compound, symmetry, system, experiment, functional, remark, result
tetragonal Gd₂MoO₆, I4̄2m, at 4 GPa, -, r²SCAN, -, net magnetic moment μ 1.56 μB per atom
monoclinic WRe₂S₂Se₄, Cm, -, -, r2SCAN+D3(BJ), doubtful: the gap is so narrow that the bands may be inverted, reciprocal of the direction-averaged inverse hole effective mass 1.477 mₑ
tetragonal Rb, I4₁/amd, -, "Rb (Im-3m): volume = 88.14 Å³/atom (77 K, diffraction)", GGA-PBEsol, -, V/N 90.3 Å^3/atom
orthorhombic BaSrRu₂O₆, Imm2, -, -, TASK, -, density of states within about 0.2 eV of the Fermi energy 0.273 states/eV per atom; electron spin polarization in an energy window around E_F -44.76 %; maximum local spin moment 1.630 μ_B
monoclinic Li₂N₂C₂SO, Pm, -, -, SevenNet-l3i5+D3(BJ) (machine-learned potential), without LO-TO splitting, highest Γ-point phonon frequency 2235 cm-1
kesterite CdCu₂GeSe₄, I4̄, on the lattice of MgCu2GeSe4, "unstrained CdCu2GeSe4 (α, stannite type, I-42m): band gap = 1.29 eV", optB88-vdW, doubtful: the gap is so narrow that the bands may be crossed or inverted, theoretical minimum direct band gap 0.090 eV
stannite Cu₂CdGeTe₄, -, +1.5% shear strain between [110] and [001], -, LDA, -, E(ε) − E(0) 0.560 meV per atom; stress in shear 0.448 GPa
monoclinic SrO₂, C2/c, -, SrO2 (I4/mmm): volume = 13.76 Å³/atom (diffraction), GGA-PBEsol, -, V/N 14.8 Å^3/atom